Calculated properties

formula & space group & case & method & result & measured \\
\hline
Ir$_7$Ni$_2$ intermetallic & P-31m & - & r²SCAN & elastic modulus C$_{33}$ 640.4 GPa; elastic modulus C$_{44}$ 162.8 GPa; isotropic Poisson ratio (VRH) 0.270; longitudinal sound velocity v$_l$ (polycrystalline) 5.426 km s⁻¹; transverse wave speed c$_T$ in a polycrystalline solid 3.045 km s⁻¹; θ$_D$ from elastic constants 423.4 K & - \\
Sc$_2$Cu$_9$Ga intermetallic & P4/mmm & - & PBEsol & elastic modulus C$_{33}$ 149.3 GPa; elastic modulus C$_{44}$ 75.54 GPa; isotropic Poisson ratio (VRH) 0.346; longitudinal sound velocity v$_l$ (polycrystalline) 4.940 km s⁻¹; transverse wave speed c$_T$ in a polycrystalline solid 2.397 km s⁻¹; θ$_D$ from elastic constants 338.9 K & - \\
cesium rubidium osmium oxide CsRbOsO$_4$ & I-4 & - & PBEsol & elastic modulus C$_{33}$ 18.61 GPa; elastic modulus C$_{44}$ 2.01 GPa; isotropic Poisson ratio (VRH) 0.400; longitudinal sound velocity v$_l$ (polycrystalline) 2.156 km s⁻¹; transverse wave speed c$_T$ in a polycrystalline solid 0.882 km s⁻¹; θ$_D$ from elastic constants 99.90 K & - \\
strontium tantalum zirconium oxide Sr$_3$Ta$_2$ZrO$_9$ & P-3m1 & - & r²SCAN & elastic modulus C$_{33}$ 267.3 GPa; elastic modulus C$_{44}$ 116.6 GPa; isotropic Poisson ratio (VRH) 0.301; longitudinal sound velocity v$_l$ (polycrystalline) 6.531 km s⁻¹; transverse wave speed c$_T$ in a polycrystalline solid 3.485 km s⁻¹; θ$_D$ from elastic constants 487.0 K & - \\
VCr$_7$ intermetallic & I4/mmm & - & PBEsol & elastic modulus C$_{33}$ 520.1 GPa; elastic modulus C$_{44}$ 97.53 GPa; isotropic Poisson ratio (VRH) 0.300; longitudinal sound velocity v$_l$ (polycrystalline) 7.611 km s⁻¹; transverse wave speed c$_T$ in a polycrystalline solid 4.071 km s⁻¹; θ$_D$ from elastic constants 602.7 K & - \\
MgZrRuRh intermetallic & P-42m & - & PBEsol & elastic modulus C$_{33}$ 261.7 GPa; elastic modulus C$_{44}$ 69.72 GPa; isotropic Poisson ratio (VRH) 0.303; longitudinal sound velocity v$_l$ (polycrystalline) 5.582 km s⁻¹; transverse wave speed c$_T$ in a polycrystalline solid 2.970 km s⁻¹; θ$_D$ from elastic constants 393.8 K & - \\
C$_3$Hf$_3$N$_2$Ta$_2$ & I4/mmm & - & PBEsol & elastic modulus C$_{33}$ 616.2 GPa; elastic modulus C$_{44}$ 162.5 GPa; isotropic Poisson ratio (VRH) 0.227; longitudinal sound velocity v$_l$ (polycrystalline) 6.307 km s⁻¹; transverse wave speed c$_T$ in a polycrystalline solid 3.747 km s⁻¹; θ$_D$ from elastic constants 549.1 K & - \\
AsC$_2$InTa$_4$ & P-6m2 & - & PBEsol & elastic modulus C$_{33}$ 328.6 GPa; elastic modulus C$_{44}$ 149.1 GPa; isotropic Poisson ratio (VRH) 0.262; longitudinal sound velocity v$_l$ (polycrystalline) 5.237 km s⁻¹; transverse wave speed c$_T$ in a polycrystalline solid 2.976 km s⁻¹; θ$_D$ from elastic constants 402.6 K & - \\
PoSe$_2$ & R-3m & - & rev-vdW-DF2 & elastic modulus C$_{33}$ 32.54 GPa; elastic modulus C$_{44}$ 10.65 GPa; isotropic Poisson ratio (VRH) 0.276 & - \\
GeO$_6$TaY & P-31c & - & PBEsol & elastic modulus C$_{33}$ 193.3 GPa; elastic modulus C$_{44}$ 79.51 GPa; isotropic Poisson ratio (VRH) 0.303; longitudinal sound velocity v$_l$ (polycrystalline) 6.307 km s⁻¹; transverse wave speed c$_T$ in a polycrystalline solid 3.353 km s⁻¹; θ$_D$ from elastic constants 485.9 K & - \\
CsCdCl2Br & P4/mmm & - & LDA & elastic modulus C$_{33}$ 75.18 GPa; elastic modulus C$_{44}$ 11.88 GPa; isotropic Poisson ratio (VRH) 0.315; longitudinal sound velocity v$_l$ (polycrystalline) 3.711 km s⁻¹; transverse wave speed c$_T$ in a polycrystalline solid 1.931 km s⁻¹; θ$_D$ from elastic constants 211.4 K & - \\
cadmium tin chloride CdSnCl$_6$ & R-3 & - & r²SCAN & elastic modulus C$_{33}$ 59.22 GPa; elastic modulus C$_{44}$ 19.16 GPa; isotropic Poisson ratio (VRH) 0.261; longitudinal sound velocity v$_l$ (polycrystalline) 3.664 km s⁻¹; transverse wave speed c$_T$ in a polycrystalline solid 2.084 km s⁻¹; θ$_D$ from elastic constants 235.8 K & - \\
molybdenum cobalt nickel silicide Mo$_3$Co$_2$NiSi$_3$ & P3m1 & - & PBEsol & elastic modulus C$_{33}$ 304.3 GPa; elastic modulus C$_{44}$ 35.58 GPa; isotropic Poisson ratio (VRH) 0.425; longitudinal sound velocity v$_l$ (polycrystalline) 5.865 km s⁻¹; transverse wave speed c$_T$ in a polycrystalline solid 2.116 km s⁻¹; θ$_D$ from elastic constants 297.0 K & - \\
tin silicide SnSi$_4$ & I4$_1$/amd & with the lattice vectors of GeSi$_4$ & PBEsol & elastic modulus C$_{33}$ 157.1 GPa; elastic modulus C$_{44}$ 54.17 GPa; isotropic Poisson ratio (VRH) 0.330; longitudinal sound velocity v$_l$ (polycrystalline) 6.873 km s⁻¹; transverse wave speed c$_T$ in a polycrystalline solid 3.463 km s⁻¹; θ$_D$ from elastic constants 422.3 K & - \\
AgCu2In4 & R-3m & - & r²SCAN & elastic modulus C$_{33}$ 123.7 GPa; elastic modulus C$_{44}$ 31.74 GPa; isotropic Poisson ratio (VRH) 0.334; longitudinal sound velocity v$_l$ (polycrystalline) 3.657 km s⁻¹; transverse wave speed c$_T$ in a polycrystalline solid 1.827 km s⁻¹; θ$_D$ from elastic constants 222.1 K & - \\
yttrium copper phosphide YCu$_3$P$_2$ & P-3m1 & - & HSE06 & elastic modulus C$_{33}$ 167.6 GPa; elastic modulus C$_{44}$ 39.01 GPa; isotropic Poisson ratio (VRH) 0.346; longitudinal sound velocity v$_l$ (polycrystalline) 5.147 km s⁻¹; transverse wave speed c$_T$ in a polycrystalline solid 2.496 km s⁻¹; θ$_D$ from elastic constants 338.0 K & - \\
distorted-rutile NbO$_2$ & I4$_1$/a & - & PBEsol & elastic modulus C$_{33}$ 394.9 GPa; elastic modulus C$_{44}$ 84.79 GPa; isotropic Poisson ratio (VRH) 0.337; longitudinal sound velocity v$_l$ (polycrystalline) 7.591 km s⁻¹; transverse wave speed c$_T$ in a polycrystalline solid 3.768 km s⁻¹; θ$_D$ from elastic constants 556.2 K & C33 388 GPa (low-temperature phase (distorted rutile), at low temperature), C44 94 GPa (low-temperature phase (distorted rutile), single crystal, low temperature), Poisson's ratio 0.319 (tetragonal, 296 K, Hill average from single-crystal constants, ultrasonic pulse), longitudinal speed of sound 7.832 km/s (tetragonal, 296 K, Hill average from single-crystal constants, ultrasonic pulse), transverse speed of sound 4.069 km/s (tetragonal, 298 K, Hill average from single-crystal constants, ultrasonic pulse), Debye temperature 591 K (single crystal, 295 K, from elastic constants, ultrasonic pulse transit times) \\
Sc2FeAl4Ge2 & I4/mmm & - & r²SCAN & elastic modulus C$_{33}$ 202.6 GPa; elastic modulus C$_{44}$ 55.83 GPa; isotropic Poisson ratio (VRH) 0.249; longitudinal sound velocity v$_l$ (polycrystalline) 6.504 km s⁻¹; transverse wave speed c$_T$ in a polycrystalline solid 3.760 km s⁻¹; θ$_D$ from elastic constants 483.8 K & - \\
rubidium indium sulfide RbInS$_2$ & R-3m & - & WC & elastic modulus C$_{33}$ 83.89 GPa; elastic modulus C$_{44}$ 25.65 GPa; isotropic Poisson ratio (VRH) 0.280; longitudinal sound velocity v$_l$ (polycrystalline) 4.265 km s⁻¹; transverse wave speed c$_T$ in a polycrystalline solid 2.359 km s⁻¹; θ$_D$ from elastic constants 267.1 K & - \\
Mg2ZrSiO6 & R3 & - & r²SCAN & elastic modulus C$_{33}$ 346.2 GPa; elastic modulus C$_{44}$ 120.7 GPa; isotropic Poisson ratio (VRH) 0.264; longitudinal sound velocity v$_l$ (polycrystalline) 9.125 km s⁻¹; transverse wave speed c$_T$ in a polycrystalline solid 5.171 km s⁻¹; θ$_D$ from elastic constants 795.1 K & - \\
Ti3ZnIn2 & P4/mmm & - & PBEsol & elastic modulus C$_{33}$ 154.3 GPa; elastic modulus C$_{44}$ 91.23 GPa; isotropic Poisson ratio (VRH) 0.284; longitudinal sound velocity v$_l$ (polycrystalline) 5.191 km s⁻¹; transverse wave speed c$_T$ in a polycrystalline solid 2.852 km s⁻¹; θ$_D$ from elastic constants 366.5 K & - \\
Sr2SiPtO6 & I4/m & - & PBEsol & elastic modulus C$_{33}$ 237.6 GPa; elastic modulus C$_{44}$ 51.39 GPa; isotropic Poisson ratio (VRH) 0.335; longitudinal sound velocity v$_l$ (polycrystalline) 6.168 km s⁻¹; transverse wave speed c$_T$ in a polycrystalline solid 3.072 km s⁻¹; θ$_D$ from elastic constants 461.1 K & - \\
PbTaNO2 & P4/mmm & on the lattice of BaTaNO2 & LDA & elastic modulus C$_{33}$ 419.8 GPa; elastic modulus C$_{44}$ 94.46 GPa; isotropic Poisson ratio (VRH) 0.266; longitudinal sound velocity v$_l$ (polycrystalline) 5.572 km s⁻¹; transverse wave speed c$_T$ in a polycrystalline solid 3.147 km s⁻¹; θ$_D$ from elastic constants 439.4 K & - \\
BaO$_6$PtTe & P312 & - & r²SCAN & elastic modulus C$_{33}$ 120.4 GPa; elastic modulus C$_{44}$ 36.91 GPa; isotropic Poisson ratio (VRH) 0.327; longitudinal sound velocity v$_l$ (polycrystalline) 4.871 km s⁻¹; transverse wave speed c$_T$ in a polycrystalline solid 2.468 km s⁻¹; θ$_D$ from elastic constants 330.4 K & - \\